Calculated properties

## Cu2CoO4 (space group Fd-3m)
HSEsol results
net spin moment: 0.1 μ_B/atom

## gamma′-TiCo3 (111) surface
r²SCAN results
work function: 4.9 eV

## Th2NiSi2 (space group C2/m)
the RPA on the volume (on r2SCAN's orbitals) results
equilibrium volume V0 within the random phase approximation (RPA): 21.31 Å³/atom

## GaSiAs (space group Imm2)
r2SCAN+rVV10 results
rigidity modulus: 54 GPa
Young modulus: 131 GPa

## Sr2GaPS5 (space group Pnma), no spin
r2SCAN+rVV10 results
formation enthalpy: -1.4 eV/atom

## MnGaGe (space group P4/nmm)
PBEsol+DMFT at 600 K with a fixed double counting, paramagnetic results
energy gap from paramagnetic DMFT: 0.0 eV
largest equal-time local moment along one axis in DMFT: 3.00 μ_B
largest long-time local moment (z component, paramagnetic DMFT): 2.60 μ_B

## InSn3Te4 (space group P4/mmm)
r²SCAN results
net spin moment: 0.0 μ_B/atom

## Cd2Sn2As3P (space group C2), (001) surface
r2SCAN+rVV10 results
valence band maximum below the vacuum level: 4.8 eV

## MgAl2SiN4 (space group Pc)
r²SCAN results
rigidity modulus: 121 GPa
Young modulus: 301 GPa

## tetragonal hafnium oxide
r²SCAN results
bulk elastic modulus: 201 GPa
expt.: HfO2 (PbCl2 type, Pnma): bulk modulus = 340 GPa

## calcite-type indium borate
r2SCAN+rVV10 results
cell volume per atom: 10 Å³/atom
expt.: volume = 10.36 Å³/atom (296 K, diffraction)

## double perovskite barium manganese tungstate
r2SCAN+U results
bulk elastic modulus: 135 GPa

## cubic aluminum antimonide
the relaxation of a second structure type (r2SCAN+rVV10) results
computed Kohn–Sham gap of the rocksalt phase: 0.00 eV

## Ba2H3I (space group P-3m1)
r²SCAN results
net spin moment: 0.0 μ_B/atom

## SrGeSe2 (space group Pmc2_1)
HSE06 results
computed VBM–CBM gap: 1.2 eV

## ThFeAl (space group Imma)
r²SCAN results
formation enthalpy: -0.2 eV/atom

## SrLaTe2 (space group P-3m1), wavelength: 633, thickness: 10
r2SCAN, from the optical spectrum results
intraband plasma frequency: 2.55 eV

## ordered Hf0.25Ti0.75 (space group P6/mmm)
r²SCAN results
crystal density: 7.15 g cm⁻³
energy relative to competing phases: 1 meV/atom
density of states at the Fermi level: 0.62 per eV per atom

## ordered ZnTe0.2Se0.8 (space group I-4m2)
r2SCAN+rVV10 results
crystal density: 5.44 g cm⁻³
energy relative to competing phases: 14 meV/atom
atomisation energy per atom: 2.93 eV/atom

## HfMoO4 (space group P2/c)
r2SCAN0 results
net spin moment: 0.0 μ_B/atom

## CuZn2GaS4 (space group I-42m)
r²SCAN results
crystal density: 4.27 g cm⁻³
energy relative to competing phases: 3 meV/atom

## TiV2O4 (space group C2/m)
r2SCAN+U results
cell volume per atom: 11 Å³/atom

## olivine-type LiScSiO4
r²SCAN results
cell volume per atom: 11 Å³/atom
expt.: volume = 10.70 Å³/atom (diffraction)

## CaCrO(PO4) (space group C2/c)
r2SCAN+U results
cell volume per atom: 11 Å³/atom